Simulation summary

In experiments on HfO2 (P21/c), a = 5.116, b = 5.172, c = 5.295 Å (on the paper's own axes) and the density is 10.3 g/cm³ (monoclinic, powder).
Q: What does GGA-PBEsol give for monoclinic hafnia?
A: The a is 5.099 Å, the cell length b is 5.174 Å, the unit-cell edge length c is 5.265 Å, the ρ_calc is 10.21 g cm⁻³, the average nearest-neighbor distance is 2.073 Å and the β (conventional cell) is 99.59 deg.

Task: estimate the GGA-PBEsol result for B2NAs [R3m].
Answer: a 3.003 Å, unit-cell edge length c 14.89 Å, ρ_calc 4.735 g cm⁻³, average nearest-neighbor distance 1.714 Å and mean bond length at the As site for 4-fold coordination 1.968 Å

In experiments on VSe2 (P-3m1), a = 3.348, c = 6.122 Å (CdI2 type).
Task: estimate the PBE+D3(BJ) result for VSe2 [P-3m1].
Answer: a 3.302 Å, unit-cell edge length c 5.973 Å, ρ_calc 6.149 g cm⁻³, average nearest-neighbor distance 2.473 Å and average interlayer distance d 5.973 Å

Q: What does GGA-PBEsol give for Sn2SeTe [R-3m]?
A: The a is 4.323 Å, the unit-cell edge length c is 21.07 Å, the ρ_calc is 6.486 g cm⁻³, the average nearest-neighbor distance is 3.019 Å and the minimum atomic pair distance r_min is 2.984 Å.